Calculated properties

1. FeGa3 (space group P42/mnm), In substituting for Ga (3-fold site), 1 in 24: HSE06 calculated widest gap near the Fermi level 0.888 eV, calculated gap between filled and empty levels 0.888 eV
2. Hg₂Zn₂SeTe₃ (space group No. 160), P-for-Se substitution, 1 out of 4: HSE06 calculated widest gap near the Fermi level 0.510 eV, calculated gap between filled and empty levels 0.000 eV
3. Cd7ZnS5Se3 (space group P3m1), P substituting for Se (site 1 of 3), 1 in 9: PBEsol calculated widest gap near the Fermi level 0.459 eV, calculated gap between filled and empty levels 0.000 eV
4. SrAgCrSe₃ (space group No. 11), neutral vacant Sr site, 24-atom supercell: HSE06 (remark: doubtful: the moment doesn't fit the electron count, so bands are partly filled on this k-mesh) calculated widest gap near the Fermi level 0.874 eV, calculated gap between filled and empty levels 0.000 eV, net spin moment of the cell 11.25 μB, largest spin moment on one atom 3.284 μB
5. ordered Sc₀.₅Al₀.₅N (space group No. 99), Ti-for-Sc substitution (site 1 of 3), 1 out of 12: HSE06 (remark: doubtful) calculated widest gap near the Fermi level 0.784 eV
6. MgZn₆O₇ (space group No. 119): r2SCAN-L calculated widest gap near the Fermi level 1.105 eV, calculated gap between filled and empty levels 1.105 eV
7. K₃B₆O₁₀Cl (KBOC) (space group No. 160): HSE06 calculated widest gap near the Fermi level 6.911 eV, calculated gap between filled and empty levels 6.911 eV
8. Rb₂P₃ (space group No. 69), neutral H interstitial defect, 30-atom supercell: r2SCAN+D3(BJ)-ATM calculated widest gap near the Fermi level 0.318 eV, calculated gap between filled and empty levels 0.318 eV
9. Ga2GeO5 (space group Pnnm), Ta substituting for Ge, 1 in 4: mTASK calculated widest gap near the Fermi level 4.363 eV, calculated gap between filled and empty levels 0.000 eV
10. AsP, sheet: HSE06 calculated widest gap near the Fermi level 2.499 eV, calculated gap between filled and empty levels 2.499 eV
11. Cs₂SrF₄ (space group No. 139): PBEsol calculated widest gap near the Fermi level 5.747 eV, calculated gap between filled and empty levels 5.747 eV
12. antiferrodistortive strontium titanium trioxide, Ta-for-Sr substitution, 1 out of 8: HSE06 calculated widest gap near the Fermi level 2.930 eV, calculated gap between filled and empty levels 0.000 eV, net spin moment of the cell 3 μB [lab value: undoped SrTiO3 (perovskite, I4/mcm): band gap = 3.26 eV (single crystal, 3 K, optical absorption)]
13. ZrSn₃SSe₇ (space group No. 1): HSE06+D3(BJ) calculated widest gap near the Fermi level 0.435 eV, calculated gap between filled and empty levels 0.435 eV
14. Sc3GaN4 (space group C2/m), Sn substituting for Ga, 1 in 4: r2SCAN calculated widest gap near the Fermi level 1.085 eV, calculated gap between filled and empty levels 0.000 eV
15. Hf₂ZrS₂Se₄ (space group No. 164), Ta-for-Zr substitution, 1 out of 4: HSE06+D3(BJ) calculated widest gap near the Fermi level 0.203 eV, calculated gap between filled and empty levels 0.000 eV
16. Sc₆AlN₇ (space group No. 71), Hf-for-Sc substitution (site 2 of 3), dopant: Hf, 8.33%: BEEF-vdW calculated widest gap near the Fermi level 0.239 eV, calculated gap between filled and empty levels 0.000 eV
17. Ti₂Pt₂InBi (space group No. 43): vdW-DF-cx calculated widest gap near the Fermi level 0.689 eV, calculated gap between filled and empty levels 0.689 eV
18. In₄AlP₃Sb₂ (space group No. 119), Ge-for-Sb substitution, 1 out of 6: HSE06 (remark: doubtful: the k-mesh, or the interpolation on it, may be too coarse) calculated widest gap near the Fermi level 0.663 eV
19. Rb₂MgMnF₆ (space group No. 123), Ag-for-Mg substitution, 1 out of 4: PBEsol (remark: not the ground state) calculated widest gap near the Fermi level 1.434 eV, calculated gap between filled and empty levels 0.000 eV
20. NaCrSi₂O₆ (space group No. 15): HSE06 calculated widest gap near the Fermi level 4.842 eV, calculated gap between filled and empty levels 4.842 eV, largest spin moment on one atom 2.588 μB [lab value: ordered moment = 2.3 μB (for Cr)]
21. InSbSe (space group No. 8), Bi-for-Se substitution (site 2 of 2), 1 out of 12: HSE06+D3(BJ) calculated widest gap near the Fermi level 1.197 eV, calculated gap between filled and empty levels 0.000 eV
22. HgIn₂S₄ (mercury thioindate) (space group No. 227): r2SCAN+D4+SOC calculated widest gap near the Fermi level 1.013 eV, calculated gap between filled and empty levels 1.013 eV [lab value: band gap = 2.0 eV (spinel, 300 K, direct, optical)]
23. zinc-blende magnesium selenide, W-for-Mg substitution, 1 out of 27: HSE06 calculated widest gap near the Fermi level 1.233 eV, net spin moment of the cell 4 μB, largest spin moment on one atom 2.650 μB [lab value: undoped MgSe (zinc blende, F-43m): band gap = 4.05 eV (300 K)]
24. KNa₂BiBr₆ (space group No. 146), Zn-for-Na substitution (site 2 of 2), 1 out of 6: r2SCAN calculated widest gap near the Fermi level 2.567 eV, calculated gap between filled and empty levels 0.542 eV
25. BNbO4 (space group F-43m), P substituting for O, 1 in 16: DD-RSH-CAM calculated widest gap near the Fermi level 4.156 eV, calculated gap between filled and empty levels 4.156 eV, net spin moment of the cell 1 μB, largest spin moment on one atom 0.363 μB
26. MgZn₂SSe₂ (space group No. 119): DD-r2SCANH calculated widest gap near the Fermi level 3.590 eV, calculated gap between filled and empty levels 3.590 eV
27. CdZn₃Se₃Te (space group No. 160): HSE06 calculated widest gap near the Fermi level 1.794 eV, calculated gap between filled and empty levels 1.794 eV
28. GeSb₂Te₄ (GST-124) (space group No. 160), In-for-Sb substitution (site 2 of 2), 1 out of 8: r2SCAN calculated widest gap near the Fermi level 0.287 eV, calculated gap between filled and empty levels 0.287 eV
29. SnH₂F₂ (space group No. 4): optPBE-vdW calculated widest gap near the Fermi level 3.696 eV, calculated gap between filled and empty levels 3.696 eV
30. BaAlBO₃F₂ (space group No. 176): HSE06 calculated widest gap near the Fermi level 8.176 eV, calculated gap between filled and empty levels 8.176 eV [lab value: BaAlBO3F2 (P-62c): optical gap = 7.52 eV (UV absorption edge)]
31. ordered MoS₁.₇₅Te₀.₂₅ (space group No. 156): HSE06+D3(BJ) calculated widest gap near the Fermi level 0.534 eV, calculated gap between filled and empty levels 0.534 eV
32. CsGdMnSe₃ (space group No. 63): B3PW91 (remark: not the ground state) calculated widest gap near the Fermi level 2.377 eV, calculated gap between filled and empty levels 2.377 eV, largest spin moment on one atom 6.885 μB